First-principles data

[PBE+D3(BJ)] BiSbSe3 [Cm]: first-shell ⟨d⟩ at the Se site = 2.939 angstrom
[SevenNet-0 (machine-learned potential)] trirutile MgTa₂O₆, at a pressure of 4 GPa: volume = 11.5 A^3/atom; vs experimental value: MgTa2O6 (P42/mnm) at ambient pressure: volume = 11.38 Å³/atom (diffraction)
[GGA-PBE] Fe₂PtNi₉ [P4/mmm], (001)-plane biaxial strain: +3%, cell clamped out of plane: electronic density of states near the Fermi level (within about 0.4 eV) = 1.097 states/eV per atom, spin polarisation of the electronic states near the Fermi level = -55.26 %, max. atomic spin moment ms = 2.892 μ_B
[GW (G0W0@PBEsol)] NaLaZr₂O₆ [Cm]: theoretical band gap Eg = 5.28 eV
[DFT-LDA] CdZnGeO₄ [Imma], in the unit cell of CdZnSiO₄ (remark: doubtful): hole effective mass (harmonic mean over directions) = 1.400 m_0
[GGA-PBE] In₃AlO₆ [R3], -1.6% (0001) biaxial strain: unit cell dimension a = 5.305 angstrom, length of lattice vector c = 14.46 angstrom, volumetric mass density = 6.605 g/cm^3, average nearest-neighbor distance ⟨dNN⟩ = 2.001 angstrom, shortest O–neighbor distance in the first coordination shell = 1.919 angstrom, longest center-to-vertex distance in the O coordination polyhedron = 2.294 angstrom
[GGA-PBE] Sc2GaN3 [P-3m1], -1.5% biaxial strain in the (0001) plane: unit cell dimension a = 3.113 angstrom, length of lattice vector c = 7.638 angstrom, volumetric mass density = 5.222 g/cm^3, average nearest-neighbor distance ⟨dNN⟩ = 2.192 angstrom, shortest Sc–neighbor distance in the first coordination shell = 2.214 angstrom, longest center-to-vertex distance in the Sc coordination polyhedron = 2.232 angstrom
[DFT-LDA] NaSn3 [Pm-3m], +1.2% uniaxial strain along [001]: electronic density of states near the Fermi level (within about 0.2 eV) = 0.410 states/eV per atom, elastic strain energy = 0.449 meV atom⁻¹, uniaxial tensile stress (negative in compression) = 0.362 GPa
[r2SCAN meta-GGA] rock-salt GeS [Fm-3m]: volume = 19.6 A^3/atom; vs experimental value: GeS (Pnma): volume = 20.54 Å³/atom (diffraction)
[GGA-PBEsol] wurtzite AlAs: volume = 22.9 A^3/atom; vs experimental value: AlAs (F-43m): volume = 22.67 Å³/atom (diffraction)
[DFT-LDA] Li₃Nb₂Ir₃B [R3m]: electronic density of states near the Fermi level (within about 0.2 eV) = 0.533 states/eV per atom
[PET-OMAD-S (machine-learned potential)] cubic perovskite PbMoO₃: lowest Γ-point phonon frequency excluding acoustic modes (imaginary reported as negative) = 31.64 1/cm
[PET-OMat-S (machine-learned potential)] TaCuAl10 [R-3]: volume = 16.1 A^3/atom
[GGA-PBEsol] B11 TiAg, +1.6% (110) biaxial strain: electronic density of states near the Fermi level (within about 0.2 eV) = 0.504 states/eV per atom, Fermi-surface average of vF = 3.297 10⁵ m/s, elastic strain energy = 2.734 meV atom⁻¹, mean biaxial stress (tension positive) = 1.589 GPa
[GGA-PBEsol] cubic perovskite RbMgF3 [Pm-3m]: volumetric mass density = 4.133 g/cm^3, average nearest-neighbor distance ⟨dNN⟩ = 2.199 angstrom, unit cell dimension a = 4.061 angstrom, average Mg-site bond length (6 nearest neighbors) = 2.031 angstrom
[GGA-PBE] MgSc₆HfO₁₂ [C2] (remark: doubtful): hole effective mass (harmonic mean over directions) = 3.008 m_0